First-principles data

Measurements on GdPb3 (Pm-3m) find a volume of 28.13 Å³/atom (diffraction). When GdPb3 (Pm-3m) is calculated with r2SCAN, the average volume per atom is 28.8 Å³ per atom.